Calculated properties

As measured, LaMnSi2 (Cmcm) has an ordered moment of 2.07 μB (for Mn, 2 K, neutron powder diffraction). DFT (PBEsol) predicts that LaMnSi$_{2}$ (Cmcm, #63) has a density of states within about 0.2 eV of the Fermi level of 0.444 states/eV per atom, a spin polarisation near the Fermi level of -20.51 % and a largest spin moment on one atom of 1.827 μB. DFT-LDA predicts that SrNi$_{2}$Cu$_{3}$ (P6/mmm, #191) (remark: doubtful) has a density of states within about 0.2 eV of the Fermi level of 0.530 states/eV per atom. mBEEF predicts that VWRhNi (Pmmm, #47) (same cell size and shape as VWRhPt) has a density of states within about 0.2 eV of the Fermi level of 0.659 states/eV per atom, a mean Fermi velocity of 4.388 10⁵ m/s and a largest spin moment on one atom of 0.084 μB. WC gives IrAl$_{3}$ (Pm$\bar{3}$n, #223) a density of states within about 0.2 eV of the Fermi level of 0.180 states/eV per atom. WC gives WMn2Pt (P4/mmm) (+0.8% uniaxial strain along [110]) a density of states within about 0.2 eV of the Fermi level of 0.798 states/eV per atom, a mean Fermi velocity of 3.738 10⁵ m/s, a spin polarisation near the Fermi level of -37.28 % and a largest spin moment on one atom of 1.281 μB. hybrid DFT (HSE06) gives ZrTa$_{2}$Ti$_{3}$ (P4/mmm, #123) a density of states within about 0.2 eV of the Fermi level of 0.787 states/eV per atom. WC predicts that Sr$_{2}$NiSi$_{3}$ (Pmm2, #25) has a density of states within about 0.2 eV of the Fermi level of 0.404 states/eV per atom. mBEEF gives Ba$_{2}$TiSnSe$_{6}$ (Fm$\bar{3}$m, #225) (remark: doubtful) a density of states within about 0.2 eV of the Fermi level of 0.357 states/eV per atom.